Calculated properties

When YBr3 (space group R-3) is calculated with HSE06+D3, the computed E_gap is 5.26 eV. When LaKSeTe (space group R3m) is calculated with TPSS, the volume is 36.1 A^3/atom. When Fe3GaIn2 (space group P4/mmm) is calculated with MACE-MPA-0 (machine-learned potential), the frequency of the lowest Γ-point optical mode (negative values denote imaginary frequencies) is 84.23 cm⁻¹. We ran GFN1-xTB (tight binding) on a two-dimensional crystal of WMoS3Se (in-plane uniaxial ε = -1%, ⊥ shortest lattice translation) (remark: doubtful) and found that its mh* (harmonic average over directions) is 0.845 m0. We ran MACE-MPA-0 (machine-learned potential) on Cu3Ir4 (space group I4/mmm) and found that its Hill-averaged shear modulus GH is 112.6 GPa, its E_Hill is 290.5 GPa, its elastic tensor component C11 is 458.7 GPa, its elastic tensor component C12 is 126.0 GPa, its elastic tensor component C13 is 176.0 GPa and its elastic tensor component C33 is 255.4 GPa. When ZrNi2Si2 (space group I4/mmm) (+1% equibiaxial strain in (100)) is calculated with MACE-MPA-0 (machine-learned potential), the energy difference ΔE with respect to the unstrained lattice is 2.320 meV atom⁻¹ and the direction-averaged in-plane stress σip (positive for tension) is 2.643 GPa. We ran DFT (r2SCAN) on AlO (space group Imm2) (-1% equibiaxial strain in (010)) and found that its volume is 14.4 A^3/atom. We ran rVV10 on Nb2PtNiCu2Al2 (space group P-4m2) and found that its volume is 14.9 A^3/atom. We ran PET-MAD-S 1.6 (machine-learned potential) on Mg2Cd2ZnSe5 (space group Imm2) and found that its incompressibility is 50 GPa. When SnBr2 (space group P42/mnm) is calculated with rev-vdW-DF2, the volume is 36.5 A^3/atom. When SrSn3Ti4O12 (space group Amm2) is calculated with DFT-PBEsol (remark: doubtful), the mh* (harmonic average over directions) is 0.743 m0. When Zr2PtS2Se4 (space group P3m1) is calculated with r2SCAN+rVV10, the ρ is 6.024 g/cc, the average distance from each atom to its closest neighbor is 2.580 Å, the unit cell dimension a is 3.712 Å, the c-axis lattice parameter is 17.50 Å and the average distance from the Pt site to its 6 nearest neighbors is 2.471 Å. We ran hybrid DFT (HSE06) on BaAg2GeSSe3 (space group Cm) (under uniaxial strain of -2.25% in the [100] direction) and found that its volume is 26.0 A^3/atom. We ran r2SCAN+rVV10 on Zr2TiCu3 (space group P4/mmm) and found that its enthalpy of formation is -0.11 eV per atom. We ran MS0 on NbW2MoTe8 (space group P3m1) (remark: doubtful: it includes the strain energy of another functional's geometry) and found that its enthalpy of formation is -0.21 eV per atom. When Mo2RuNiSi2 (space group F-43m) is calculated with optPBE-vdW (remark: doubtful: it includes the strain energy of another functional's geometry), the enthalpy of formation is -0.04 eV per atom. We ran vdW-DF3-opt2 on Nb2ReS6 (space group Cm) and found that its volume is 18.3 A^3/atom. When NbNi2 (space group Immm) (shear strain of +1.2% between the [001] and [100] directions) is calculated with DFT (r2SCAN), the average distance from each atom to its closest neighbor is 2.562 Å, the shortest bond length from Ni to its first coordination sphere is 2.549 Å and the longest Ni bond length in the first coordination shell is 2.755 Å. We ran vdW-DF-cx on Sr2PtH4 (space group I4/mmm) and found that its volume is 14.3 A^3/atom. We ran r2SCAN+rVV10 on Ta8Co (space group I4/mmm) (-3% equibiaxial strain in (001)) and found that its computed E_gap is 0.00 eV. When SnGeSSe3 (space group P3m1) (+2.4% equibiaxial strain in (0001)) is calculated with HSE12s, the computed smallest valence-to-conduction band gap at the same k-point is 1.128 eV. We ran DFT (r2SCAN) on wadsleyite (Mg2SiO4) (space group Imma) (at 5 GPa) and found that its unit cell dimension a is 5.649 Å, its lattice constant b is 11.34 Å, its c-axis lattice parameter is 8.141 Å, its ρ is 3.584 g/cc, its average distance from each atom to its closest neighbor is 1.769 Å and its shortest bond length from O to its first coordination sphere is 1.629 Å. In experiments on Mg2SiO4 (Imma), a = 5.698, b = 11.462, c = 8.257 Å (single crystal, single-crystal diffraction at zero pressure, on the paper's own axes). In experiments on Mg2SiO4 (beta (modified spinel), Imma) at ambient pressure, the density is 3.4729 g/cm³ (from unit cell). We ran DFT (r2SCAN) on TaNb3Co8Al4 (space group Pm-3m) and found that its net magnetic moment μ is 0.50 μ_B/atom. When In2Sb4N3P3 (space group P3m1) is calculated with DFT (LDA), the electronic DOS in a window of about ±0.4 eV centered on the Fermi energy is 0.365 states/eV per atom.